{"formula": "NbMoCo2Si2", "sg": "Pmn21", "xc": "GGA-PBE", "N(E) within ~0.4 eV of EF [states/eV per atom]": 0.659}
{"formula": "Zr2Co2BiSb", "sg": "R3m", "xc": "PET-OMat-S (machine-learned potential)", "formation energy from the elements [eV atom⁻¹]": -0.59}
{"formula": "CuHfF6", "sg": "P-1", "case": "+3% shear strain between [100] and [010]", "xc": "PBE+U", "N(E) within ~0.2 eV of EF [states/eV per atom]": 0.539}
{"formula": "ordered Cd0.5Zn0.5F2", "sg": "Cmmm", "case": "at 12 GPa", "xc": "PET-MAD-S 1.6+D3(BJ) (machine-learned potential)", "lowest ω_opt(Γ) (< 0 if imaginary) [cm-1]": -113.2}
{"formula": "Ca2Cu6P5", "sg": "I4/mmm", "case": "+1% biaxial strain in the (001) plane", "xc": "GGA-PBE", "remark": "doubtful", "ε⊥ (normal to the (001) plane) [%]": -0.851}
{"formula": "VMo3Te2S6", "sg": "Pm", "case": "+1.6% uniaxial strain along [100]", "xc": "r2SCAN meta-GGA", "N(E) within ~0.4 eV of EF [states/eV per atom]": 0.352}
{"formula": "rutile GeO2", "sg": "P42/mnm", "experimental value": "band gap = 4.68 eV (rutile, 10 K, optical absorption)", "xc": "HSE06 hybrid DFT", "theoretical Eg (direct) [eV]": 3.544}
{"formula": "Mn2AgAl", "sg": "P4/mmm", "case": "no spin", "xc": "r2SCAN meta-GGA", "N(E) within ~0.4 eV of EF [states/eV per atom]": 1.538}
{"formula": "Sr2HfTiO6", "sg": "Amm2", "case": "-3% uniaxial strain along [010]", "xc": "GGA-PBE", "remark": "doubtful: the k-points may have missed a band edge, or a crossing of bands", "CBM effective mass [m_e]": 1.74}
{"formula": "AlCl3", "case": "2D slab, +2% biaxial strain in its plane", "xc": "r2SCAN meta-GGA", "theoretical Eg (direct) [eV]": 6.262}
{"formula": "InGa2As3", "sg": "I-4m2", "xc": "PET-OMAD-S (machine-learned potential)", "V/N [A^3/atom]": 24.5}
{"formula": "MnFe2Ni5", "sg": "C222", "case": "+2% biaxial strain in the (001) plane", "xc": "GGA-PBEsol", "magnetic moment per atom [μB per atom]": 1.46}
{"formula": "SnZnO2", "sg": "P21/m", "xc": "r²SCAN+D3(BJ)", "hole conductivity effective mass (directional harmonic mean) [m_e]": 1.316}
{"formula": "Pb3Sn2S7", "sg": "I4/mmm", "xc": "PET-OMat-S (machine-learned potential)", "formation energy from the elements [eV atom⁻¹]": -0.22}
{"formula": "WMo2ReS8", "sg": "Pmm2", "case": "+1% uniaxial strain along [100]", "xc": "r²SCAN+D3(BJ)", "V/N [A^3/atom]": 17.9}
{"formula": "ordered Pt2In0.5Ga0.5", "sg": "P-6m2", "xc": "GGA-PBE", "N(E) within ~0.2 eV of EF [states/eV per atom]": 0.283}
{"formula": "In3GaP4", "sg": "I-43m", "experimental value": "In0.75Ga0.25P (P63mc): band gap = 1.6 eV (nanostructure, 10 K, photoluminescence assigned to band-to-band emission)", "xc": "PW91", "theoretical band gap [eV]": 0.00}
{"formula": "ordered Si1.5Ge0.5C", "sg": "Imm2", "xc": "optB88-vdW", "formation energy from the elements [eV atom⁻¹]": 0.12}
{"formula": "Cd2InN", "sg": "Cmcm", "xc": "GGA-PBE", "average nearest-neighbor distance ⟨dNN⟩ [Å]": 2.467, "mean Cd-site bond distance (CN = 2) [Å]": 2.280}
{"formula": "WNi", "sg": "R-3m", "xc": "EAM (force field)", "remark": "without LO-TO splitting", "ω_max(Γ) [cm-1]": 243}
{"formula": "CdCrSe2", "sg": "R3m", "case": "-1% uniaxial strain along [11-20]", "xc": "GGA-PBEsol", "N(E) within ~0.2 eV of EF [states/eV per atom]": 0.514, "mean Fermi velocity ⟨vF⟩ [10⁵ m/s]": 2.974, "spin polarization near the Fermi level [%]": 100, "largest local magnetic moment (spin contribution) [μ_B]": 3.578, "E_strained − E_unstrained [meV/atom]": 0.176, "σ (uniaxial, tension positive) [GPa]": -0.269}
{"formula": "akimotoite (MgSiO3)", "sg": "R-3", "case": "+1% uniaxial strain along [0001]", "experimental value": "unstrained MgSiO3 (enstatite, Pbca): band gap = 8.8 eV (300 K, normal-incidence specular reflectance)", "xc": "HSE06@PBE", "theoretical Eg (direct) [eV]": 8.056}
{"formula": "Al2Co", "sg": "P4/mmm", "xc": "MACE-MPA-0 (machine-learned potential)", "modulus of rigidity (Hill average) [GPa]": 75.47, "modulus of elasticity (Hill average) [GPa]": 190.1, "frequency of the highest optical mode at Γ in the computed cell [cm-1]": 421.6, "Poisson's ratio νH in the Hill approximation": 0.260, "longitudinal sound speed in the polycrystalline material [km/s]": 7.406, "transverse sound velocity vt of the polycrystalline aggregate [km/s]": 4.221}
{"formula": "K2RuMoO6", "sg": "P4/mmm", "xc": "GGA-PBE", "length of lattice vector a [Å]": 3.928, "lattice parameter c [Å]": 7.875, "mass density [g/cm3]": 5.073, "average nearest-neighbor distance ⟨dNN⟩ [Å]": 2.100}